According to DFT-r2SCAN, CoCO3 (R-3c, #167) has a lattice constant a of 4.655 Å and a c lattice constant of 14.797 Å. Measurements on it find a = 4.66, c = 15.08 Å (G0_1 type).

At the BLYP level, α-Nb2C (Pnma, #62) shows a formation energy from the elements of -0.5 eV/atom. Measurements on Nb2C (cph metal sublattice) find a formation enthalpy of -195 kJ/mol (298 K).

According to DFT-r2SCAN, rocksalt RbI (Fm-3m, #225) has a formation energy from the elements of -1.7 eV/atom. As measured, it has a formation enthalpy of -333.9 kJ/mol, or -1.73 eV/atom (B1, 298.15 K).

According to PBEsol+U, CdCl2-type CoCl2 (R-3m) (remark: on the crystal relaxed again in that) has a high-frequency dielectric constant of 3.58.

At the MACE-MPA-0 (a learned potential that was trained on PBE), at its own relaxed structure and not DFT's level, alpha-InCl (P213, #198) shows a volume of 32 Å3/atom. As measured, it has a volume of 29.56 Å³/atom (diffraction).

At the PBE0 level, double perovskite Ba2EuSbO6 shows a volume of 15 Å3/atom. When it is measured, the volume is 15.29 Å³/atom (diffraction).

According to r2SCAN+D4, BIBO (BiB3O6) has a volume of 11 Å3/atom. In the lab, BiB3O6 (C2) shows a volume of 11.13 Å³/atom (diffraction).

According to HSE06 with spin-orbit coupling, cubic CsSnCl3 (after r2SCAN+rVV10 structural relaxation) has a calculated bandgap energy of 0.8 eV. As measured, CsSnCl3 (Pm-3m) has a band gap of 2.83 eV (cubic perovskite, powder, 300 K, UV-visible diffuse reflectance).

At the r2SCANh level, BaSrTi2O6 (barium strontium titanium oxide) (Fm-3m, #225) shows a volume of 12 Å3/atom.

According to r2SCAN0, hcp Y (P63/mmc, #194) has a lattice constant a of 3.645 Å and a c lattice constant of 5.918 Å. In the lab, it shows a = 3.648, c = 5.732 Å (α-Y, Mg type).

According to DFT-r2SCAN, Bi2MnTe4 (R-3m) has a volume of 33 Å3/atom. In the lab, it shows a volume of 31.69 Å³/atom (diffraction).

At the PBE0 level, trirutile CoTa2O6 shows a calculated bandgap energy of 4.7 eV. As measured, it has an optical gap of 3.22 eV (taking the gap as direct, at an unstated temperature, by diffuse reflectance, on a powder).

According to BLYP, KNbO3 (Pm-3m) has a G_iso of 109 GPa, a tensile modulus (isotropic) of 268 GPa, a ν (polycrystalline) of 0.231, a C11 of 354 GPa, a C12 of 71.6 GPa and a C13 of 71.6 GPa. Experiment gives KNbO3 (Pm-3m) a C11 of 255 GPa (cubic, high-temperature cubic phase) and a C12 of 80 GPa (cubic perovskite).

According to HSE06 with spin-orbit coupling, Cs2ZnGe3Te8 (P212121) (on the r2SCAN+rVV10 structure) has a calculated bandgap energy of 1.0 eV. When it is measured, the band gap is 1.07 eV (orthorhombic).

At the revPBE+D3 level, alpha-As2Te3 shows a G_iso of 31.4 GPa, a tensile modulus (isotropic) of 75.5 GPa, a ν (polycrystalline) of 0.200, a C11 of 81.5 GPa, a C12 of 8.6 GPa and a C13 of 17.5 GPa.

At the rev-vdW-DF2 level, CrB-type PrNi shows a volume of 22 Å3/atom. Experimentally, it has a volume of 22.06 Å³/atom (diffraction).

According to vdW-DF-cx, scheelite ZrGeO4 has a lattice constant a of 4.875 Å and a c lattice constant of 10.561 Å. When it is measured, a = 4.87, c = 10.57 Å (scheelite type).

At the rVV10 level, K2Mg(CO3)2 (R-3m, #166) shows a K_0 of 66 GPa. In the lab, it shows a bulk modulus of 57 GPa (single crystal, synchrotron single-crystal XRD in a diamond-anvil cell).

At the vdW-DF-cx level, intermetallic Ce3Al (P63/mmc, #194) shows a Ce spin moment of 0.32 μB.

At the DFT-PBEsol level, Pb2V2O5(SeO3)2 (P-1, #2) shows a formation energy from the elements of -1.6 eV/atom.

At the r2SCANh level, Ag2In2GeSe6 (Cc, #9) shows a calculated minimum vertical gap between the valence and conduction bands of 1.47 eV. Measurements on Ag2In2GeSe6 (Cc) find an optical gap of 1.55 eV (single crystal, 300 K, at fixed absorption level 300 cm-1, optical transmission).

At the BLYP level, Gd2CuO4 (I4/mmm) shows a Gd spin moment of 6.79 μB and a Cu spin moment of 0.00 μB.

At the PBE+D3 level, cubic CaF2 shows a TO phonon wavenumber at the Brillouin zone centre of 243 cm-1. Experimentally, it has a zone-centre TO phonon of 257 cm⁻¹ (fluorite, F1u mode, infrared).

According to DFT-HSE06, IrSe2 (iridium selenide) (Pnma, #62) (at the r2SCAN geometry) has a calculated minimum vertical gap between the valence and conduction bands of 1.01 eV.